formula; symmetry; case; functional; remark; result; observed
P3 Ti4; I-43d; neutral nitrogen interstitial defect, in the phosphorus-rich limit, using a cell of 28 atoms; LDA; doubtful: it includes the strain energy of another functional's geometry; E_f 0.19 eV; -
C1 Mo2 N3 Nb2; P2/m; -; HSE; -; calculated bandgap energy 0.00 eV; -
Sr3Pt4Al4; I-42m; Ge substituting for Al, 1 in 12; AM05; doubtful: it includes the strain energy of another functional's geometry; ΔE_sub 0.11 eV; -
Mg1 Pt1 Rh1 Sc1; F-43m; (110) facet, thickness t = 8.9 Å; MS-B86bl; -; electron work function 4.05 eV; -
Cs1 F6 Fe1 Ga1; P312; -; PBEsol+DMFT; -; "maximum PM-phase persistent d-shell moment 3.923 μB; largest unscreened (instantaneous) d-shell local moment 3.933 μB"; -
Ge3 Mo1 Zr4; I4/mcm; -; r²SCAN; -; compression modulus 148 GPa; -
Al1 Ga2 Hf2; P4/mbm; scandium at the hafnium position, site fraction 1/16; r²SCAN; -; ΔE_sub -0.54 eV; -
KHI2; I4/mcm; (100) surface, 11.8 Å film; GGA-PBEsol; -; calculated bandgap energy 4.00 eV; -
BaCu2Ga5; Immm; -; optPBE-vdW; -; mean density of states in a window of roughly ±0.4 eV centred on EF 0.328 states/eV per atom; -
Co1 Fe3 Ni12; Amm2; -; GGA-PBEsol; -; magnetic moment per atom 1.10 μB per atom; -
Hg2SiGeS2; Pc; -; PET-OMAD-S (machine-learned potential); -; "transverse wave speed cT in a polycrystalline solid 1.324 km/s; θD from elastic constants 158.4 K"; -
Bi1 Nb1 Zr2; P4/mmm; (110) facet, thickness t = 15.5 Å; HSE; -; electron work function 4.07 eV; -
Br1 N1 Zn2; Pna21; -; GGA-PBEsol; -; calculated bandgap energy 1.99 eV; band gap 3.28 eV
Cs2AgNbSe4; C2/c; Sb substituting for Se, 1 in 16; optB88-vdW; -; "net spin magnetisation per cell 1 μB; maximum spin magnetic moment on a single atom 0.575 μB"; -
Ti3MoPt; Cmcm; -; HSE; doubtful: it includes the strain energy of another functional's geometry; ΔEf -0.59 eV atom⁻¹; -
In5AlAs6; Pm; neutral Al-on-In antisite (site 4 of 5), 24-atom cell, from the pure elements; HSE; doubtful: it includes the strain energy of another functional's geometry; E_f -0.45 eV; -